Formula & Symmetry & Case & Functional & Remark & Result & lab value \\
\hline
SrPbMo₂O₈ & I4̄ & - & revTPSS & doubtful: it includes the strain energy of another functional's geometry & ΔHf -2.1 eV/atom & - \\
ordered Hf₀.₅Zr₀.₅I₂Cl & C2 & ε_biax = +2% in the (001) plane & LDA & - & volume per atom 33 Å^3/atom & - \\
Pt₅Ni₂ & I4/mmm & under uniaxial strain of +1.5% in the [110] direction, other dimensions fixed & HSE06 & - & calculated band-gap energy 0.0 eV & - \\
Nb₄N₅ & I4/m & - & PBEsol & - & ΔHf -1.3 eV/atom & - \\
In₃BAl₂Sb₆ & Pmm2 & - & PET-MAD-S 1.6 (machine-learned potential) & - & B0 50 GPa & - \\
CaFeIrGe₂ & I4̄m2 & ε_biax = +0.75% in the (100) plane & r2SCAN & - & DOS within ~0.2 eV of EF 0.525 states/eV per atom; spin polarization ratio near the Fermi energy -9.24 %; highest spin moment of any atom 2.815 Bohr magnetons; E_strain 1.084 meV/atom; ⟨σ∥⟩ (tension positive) 1.337 GPa & - \\
PbHg₂Te₃ & P3̄m1 & - & MACE-MPA-0 (machine-learned potential) & - & lowest Γ-point phonon frequency excluding acoustic modes (imaginary reported as negative) -45.46 cm^-1 & - \\
Chevrel-phase Mo₃Te₄ & - & ε_biax = +1.6% in the (112̄0) plane & PET-MAD-S 1.6 (machine-learned potential) & - & volume per atom 27 Å^3/atom & unstrained Mo3Te4 (R-3): volume 24.94 Å³/atom (293 K, diffraction) \\
In₂SnSi₃O₁₁ & P1 & - & MACE-MPA-0+D3(BJ) (machine-learned potential) & without LO-TO splitting & highest phonon wavenumber at q = 0 (without LO–TO splitting) 1093 cm^-1 & - \\
Pb3Mg2S5 & C2/m & on the lattice of Pb3Cd2S5 & PBEsol & - & harmonic mean of the directional hole effective masses 0.250 m_0 & - \\
SbAlPAs & I41md & - & PET-MAD-S 1.6 (machine-learned potential) & - & lowest Γ-point phonon frequency excluding acoustic modes (imaginary reported as negative) -125.0 cm^-1 & - \\
PtAg₃ & I4/mmm & - & BLYP & - & calculated band-gap energy 0.0 eV & - \\
Rb₂VSeCl₅ & I4mm & - & PET-MAD-S 1.6 (machine-learned potential) & - & ΔHf -1.6 eV/atom & - \\
Fe2Rh3Ge & P-3m1 & on the lattice of Fe2Co3Ge & r2SCAN & - & magnetic moment 1.3 Bohr magnetons per atom & - \\
1T'-TaTe₂ & C2/m & at 4.5 gigapascals & r²SCAN+D3(BJ) & - & volume per atom 24 Å^3/atom & TaTe2 (C2/m) at ambient pressure: volume 26.32 Å³/atom (diffraction) \\
ordered GaTe₀.₃₇₅Se₀.₆₂₅ & P3m1 & ε_biax = +1.5% in the (0001) plane & r²SCAN+D3(BJ) & - & volume per atom 27 Å^3/atom & - \\
Ta5C3Sb2 & R-3m & - & r2SCAN & - & calculated density 13.30 g/cm3; mean nearest-neighbour (NN) spacing 2.340 Å; a 3.317 Å; lattice constant c 46.53 Å; average nearest-neighbor distance at the 6-coordinate Sb site 2.895 Å & - \\
Mn₄AlC₂As & P6̄m2 & ferromagnetic & HSE06 & doubtful; without LO-TO splitting & highest phonon wavenumber at q = 0 (without LO–TO splitting) 561 cm^-1 & - \\
PdPb₃P₄ & I4̄2m & - & PBEsol & - & volume per atom 26 Å^3/atom & - \\
HfTaAl & P6₃/mmc & - & mBEEF & - & ΔHf -0.2 eV/atom & - \\
Fe2Cr3O8 & R3m & - & PBEsol & - & a 5.800 Å; lattice constant c 13.88 Å; calculated density 4.874 g/cm3; mean nearest-neighbour (NN) spacing 1.892 Å & - \\
MoReSe₄ & P6̄m2 & - & rev-vdW-DF2 & - & magnetic moment 0.1 Bohr magnetons per atom & - \\
MnSO₄ & Cmcm & ε_biax = -3.6% in the (001) plane & HSEsol & - & highest spin moment of any atom 4.624 Bohr magnetons & unstrained MnSO4 (Cmcm): ordered moment 4.8 μB (for Mn, 4.2 K, neutron powder diffraction) \\
GdOH & R3̄m & ε_biax = -1.5% in the (0001) plane & PBEsol & doubtful & electron band mass 3.34 m_0 & - \\
3R-Lu₂CCl₂ & - & -1% uniaxial deformation along [11̄00] & r²SCAN+D3(BJ) & - & harmonic mean of the directional hole effective masses 1.023 m_0; E_strain 1.117 meV/atom; longitudinal stress in uniaxial tension (+) or compression (−) -1.551 GPa & - \\
LiZn₂GaO₄ & I4̄2m & - & MACE-MPA-0 (machine-learned potential) & - & B0 110 GPa & - \\
Ag2GeS3 & Cmc21 & -2.4% uniaxial strain along [010] & PBEsol & - & volume per atom 22 Å^3/atom & unstrained Ag2GeS3 (Cmc21): volume 22.06 Å³/atom (diffraction) \\
C11b NbSi₂ & - & [100]–[001] shear strain: +4.5% & HSE06 & - & DOS within ~0.2 eV of EF 0.241 states/eV per atom; mean magnitude of the group velocity on the Fermi surface 8.640 10⁵ m/s & - \\
Na3Cu3Zn2NiO6 & P31m & - & PBEsol & - & volume per atom 12 Å^3/atom & - \\
NbIr₂ & C2/m & - & LDA & - & volume per atom 15 Å^3/atom & - \\
LaOH & F-43m & - & PBEsol & - & a 5.616 Å; calculated density 5.846 g/cm3; mean nearest-neighbour (NN) spacing 2.432 Å & - \\
Ta2Ir5Fe & Amm2 & - & PET-OMat-S (machine-learned potential) & - & B0 301 GPa & - \\